Simulation summary

Ag8Al [I4/mmm], +1.5% biaxial strain in the (110) plane by r2SCAN meta-GGA (remark: without LO-TO splitting) → highest optical phonon frequency at Γ 194 cm-1
HfV₄W [F-43m], cell parameters taken from TiV₄W by DFT (PBEsol) (remark: without LO-TO splitting) → highest optical phonon frequency at Γ 397 cm-1
NbCo₂Pt [Fm-3m] by HSE06 hybrid DFT (remark: without LO-TO splitting) → highest optical phonon frequency at Γ 234 cm-1
Mg3HgS4 [Cmmm] by r2SCAN meta-GGA (remark: without LO-TO splitting) → highest optical phonon frequency at Γ 319 cm-1
Ba2IrH5 [I4mm] by r2SCAN meta-GGA (remark: without LO-TO splitting) → highest optical phonon frequency at Γ 1950 cm-1
Na₂CaGeCl₆ [R3] by r2SCAN meta-GGA (remark: without LO-TO splitting) → highest optical phonon frequency at Γ 241 cm-1
TiIrNiGe [I-4m2] by DFT (PBEsol) (remark: without LO-TO splitting) → highest optical phonon frequency at Γ 283 cm-1
Ba2PdCuAl6 [R-3m] by PET-OMat-S (machine-learned potential) (remark: without LO-TO splitting) → highest optical phonon frequency at Γ 423 cm-1
ZrMg₂Ga [I4/mmm], cell parameters taken from ZrIn₂Ga by PET-OMAD-S (machine-learned potential) (remark: without LO-TO splitting) → highest optical phonon frequency at Γ 292 cm-1
YScCu2Ga2 [P-3m1], at 3 GPa by HSEsol (remark: without LO-TO splitting) → highest optical phonon frequency at Γ 256 cm-1
AlB₂PAs₂ [Imm2], uniaxial strain ∥ [010]: +2.4% by DFT (PBEsol) (remark: without LO-TO splitting) → highest optical phonon frequency at Γ 678 cm-1
wurtzite AlSb, biaxial ε∥ = -1.5%, (0001) plane by DFT (PBEsol) (remark: without LO-TO splitting) → highest optical phonon frequency at Γ 325 cm-1 [measured: unstrained AlSb (F-43m): highest zone-centre phonon = 319 cm⁻¹ (infrared reststrahlen reflectivity)]